Computed values

* CsNd2Ag3Te5 (space group Cmcm): r2SCAN+rVV10 mean Bader charge (Cs) 0.77 e, mean Bader charge (Ag) 0.10 e, mean Bader charge (Nd) 1.75 e, mean Bader charge (Te) -0.91 e
* K2SrV4O12 (space group P4/nbm): r2SCAN volume 17 Å³ per atom; vs expt.: volume = 16.75 Å³/atom (diffraction)